According to SevenNet-l3i5 (machine-learned potential), Zr10AlIn6Sn [P-31m] (remark: without LO-TO splitting) has a maximum zone-center phonon frequency (no LO-TO splitting) of 272 cm⁻¹.
According to DFT-r2SCAN, MgZn4S5 [R3m] (remark: without LO-TO splitting) has a maximum zone-center phonon frequency (no LO-TO splitting) of 400 cm⁻¹.
At the MACE-MPA-0 (machine-learned potential) level, Zn2STe [P3m1] (remark: without LO-TO splitting) shows a maximum zone-center phonon frequency (no LO-TO splitting) of 259 cm⁻¹.
At the PET-OMAD-S+D3(BJ) (machine-learned potential) level, Tl3Ga3Se5Te [Cm] (remark: without LO-TO splitting) shows a maximum zone-center phonon frequency (no LO-TO splitting) of 259 cm⁻¹.
At the DFT-PBE level, delafossite CuInO2 [R-3m] (+0.75% biaxial strain in the (0001) plane) (remark: without LO-TO splitting) shows a maximum zone-center phonon frequency (no LO-TO splitting) of 623 cm⁻¹. As measured, unstrained CuInO2 (3-layer polytype, R-3m) has a highest zone-centre phonon of 678 cm⁻¹ (powder, Raman).
At the PBE+D3(BJ) level, trigonal Te (+1.6% biaxial strain in the (0001) plane) (remark: without LO-TO splitting) shows a maximum zone-center phonon frequency (no LO-TO splitting) of 129 cm⁻¹. Measurements on unstrained Te (crystalline tellurium, P3121) find a highest zone-centre phonon of 142 cm⁻¹ (Raman scattering).
At the SevenNet-0+D3(BJ) (machine-learned potential) level, AuBiAsI [R3m] (on the lattice of AuBiAsBr) (remark: without LO-TO splitting) shows a maximum zone-center phonon frequency (no LO-TO splitting) of 277 cm⁻¹.
According to PET-OMat-S (machine-learned potential), NbZrTiN3 [P3m1] (remark: without LO-TO splitting) has a maximum zone-center phonon frequency (no LO-TO splitting) of 530 cm⁻¹.
According to EAM (force field), WMoCo6 [P-6m2] (remark: without LO-TO splitting) has a maximum zone-center phonon frequency (no LO-TO splitting) of 294 cm⁻¹.
According to PET-MAD-S 1.6 (machine-learned potential), SrCaPI [P4/mmm] (remark: without LO-TO splitting) has a maximum zone-center phonon frequency (no LO-TO splitting) of 211 cm⁻¹.
According to MACE-MPA-0 (machine-learned potential), Cu2ZnSnO4 [I-4] (remark: without LO-TO splitting) has a maximum zone-center phonon frequency (no LO-TO splitting) of 512 cm⁻¹.
According to DFT-PBEsol, LiTaO3 [R-3c] (-2.25% uniaxial strain along [1-100], other dimensions held) (remark: without LO-TO splitting) has a maximum zone-center phonon frequency (no LO-TO splitting) of 918 cm⁻¹.
According to DFT-PBE, SnSiGe2 [P-4m2] (remark: without LO-TO splitting) has a maximum zone-center phonon frequency (no LO-TO splitting) of 348 cm⁻¹.
At the r2SCAN+D3(BJ) level, zinc-blende AlP [F-43m] (remark: without LO-TO splitting) shows a maximum zone-center phonon frequency (no LO-TO splitting) of 445 cm⁻¹. When it is measured, the zone-centre TO phonon is 54.62 meV, or 440.5 cm⁻¹ (zincblende, 300 K).
According to PBE+D3, HgCdSe2 [P3m1] (remark: without LO-TO splitting) has a maximum zone-center phonon frequency (no LO-TO splitting) of 195 cm⁻¹.
According to DFT-PBE, ScInN2 [R-3m] (at 4 GPa) (remark: without LO-TO splitting) has a maximum zone-center phonon frequency (no LO-TO splitting) of 580 cm⁻¹.
At the DFT-PBE level, InGaN2 [P3m1] (+0.5% biaxial strain in the (10-10) plane) (remark: without LO-TO splitting) shows a maximum zone-center phonon frequency (no LO-TO splitting) of 613 cm⁻¹.
At the rigid-ion Morse (force field) level, Ti2Sn3O10 [Cmmm] (remark: without LO-TO splitting) shows a maximum zone-center phonon frequency (no LO-TO splitting) of 873 cm⁻¹.
At the PET-OMat-S (machine-learned potential) level, InGaAsSb [R3m] (remark: without LO-TO splitting) shows a maximum zone-center phonon frequency (no LO-TO splitting) of 228 cm⁻¹.
According to SevenNet-0 (machine-learned potential), Ti4NbN5 [Immm] (remark: without LO-TO splitting) has a maximum zone-center phonon frequency (no LO-TO splitting) of 547 cm⁻¹.
At the DFT-PBEsol level, Li2CdPb [Fm-3m] (on the lattice of Li2CdSb) (remark: without LO-TO splitting) shows a maximum zone-center phonon frequency (no LO-TO splitting) of 296 cm⁻¹.
At the PET-OMat-S+D3(BJ) (machine-learned potential) level, H4MgZnO4 [C2/m] (remark: without LO-TO splitting) shows a maximum zone-center phonon frequency (no LO-TO splitting) of 3744 cm⁻¹.
At the PBE+D3(BJ) level, SiS2-type BeBr2 (-1.2% uniaxial strain along [001]) (remark: without LO-TO splitting) shows a maximum zone-center phonon frequency (no LO-TO splitting) of 595 cm⁻¹. As measured, unstrained BeBr2 (Ibam) has a highest zone-centre phonon of 585 cm⁻¹ (powder, Raman spectroscopy).
At the DFT-PBEsol level, GeSi3O8 [Cmmm] (-0.5% biaxial strain in the (001) plane) (remark: without LO-TO splitting) shows a maximum zone-center phonon frequency (no LO-TO splitting) of 910 cm⁻¹.
At the GFN1-xTB (tight binding) level, hexagonal BN (+1.5% biaxial strain in the (0001) plane, other dimensions held) (remark: without LO-TO splitting) shows a maximum zone-center phonon frequency (no LO-TO splitting) of 1168 cm⁻¹. Measurements on unstrained BN (hexagonal layered (h-BN), P63/mmc) find a highest zone-centre phonon of 1365 cm⁻¹ (powder, Raman spectroscopy).
According to SevenNet-l3i5 (machine-learned potential), ScFe2 [Fd-3m] (remark: without LO-TO splitting) has a maximum zone-center phonon frequency (no LO-TO splitting) of 341 cm⁻¹.
According to Stillinger-Weber (force field), a two-dimensional (2D) nanosheet of Mo3S4Se2 (remark: without LO-TO splitting) has a maximum zone-center phonon frequency (no LO-TO splitting) of 496 cm⁻¹.
At the DFT-PBE level, TiSiC2 [P3m1] (-2% uniaxial strain along [0001]) (remark: without LO-TO splitting) shows a maximum zone-center phonon frequency (no LO-TO splitting) of 806 cm⁻¹.
At the SevenNet-l3i5 (machine-learned potential) level, ZnCdS2O8 [Amm2] (remark: without LO-TO splitting) shows a maximum zone-center phonon frequency (no LO-TO splitting) of 1086 cm⁻¹.
According to PET-OMat-S (machine-learned potential), wurtzite SiGe [P6_3mc] (-2.4% biaxial strain in the (0001) plane) (remark: without LO-TO splitting) has a maximum zone-center phonon frequency (no LO-TO splitting) of 415 cm⁻¹. In experiments on Si0.5Ge0.5 (diamond-type random alloy, Fd-3m), the highest zone-centre phonon is 490 cm⁻¹ (film, 300 K, Raman scattering).
At the Stillinger-Weber (force field) level, CdZnSeTe [P3m1] (remark: without LO-TO splitting) shows a maximum zone-center phonon frequency (no LO-TO splitting) of 297 cm⁻¹.
At the Stillinger-Weber (force field) level, CdZnSe2 [R3m] (+2% biaxial strain in the (0001) plane, other dimensions held) (remark: without LO-TO splitting) shows a maximum zone-center phonon frequency (no LO-TO splitting) of 305 cm⁻¹.